compound; space group; case; method; calculated smallest direct gap [eV]; observed
KBiSn2O6; #225; -; LAK; 1.791; -
GeSb2Te4 (GST124); -; nanosheet, in-plane ε_xx = ε_yy = -0.75%; HSE06@PBE; 0.868; -
BeCd2HgTe4; Pm; +1.5% biaxial strain in the (010) plane, other dimensions held; PBE0@PBE; 1.808; -
B2NP; #160; -; HSE06@PBE; 2.291; -
orthorhombic barium plumbate; -; +1% uniaxial deformation along [100], cell otherwise fixed; HSE06@PBE; 0.475; -
beta-cristobalite silicon dioxide; #122; (001) biaxial strain, ε = -0.5%; HSE06@PBE; 7.566; unstrained SiO2 (P42/mnm): optical gap 8.75 eV (single crystal, 290 K, optical absorption threshold)
LaScAl2O6; #121; -; PBE; 2.999; -
4H-silicon; #194; -; TPSS; 1.430; Si (phase not stated): smallest direct gap 3.4 eV (4.2 K, at the Γ point)